Simulation summary

r2SCAN+SOC predicts that Ga2Se2Te in I41md, tetragonal (uniaxially strained by -0.5% along [001]) has a volume of 29.1 Å³/atom. In the lab, unstrained Ga2Se2Te (I41md) shows a volume of 28.26 Å³/atom (diffraction). DFT (PBEsol) predicts that CdNi2Zr in P4/mmm, tetragonal has a resistivity at 300 K of 29.1 μΩ cm.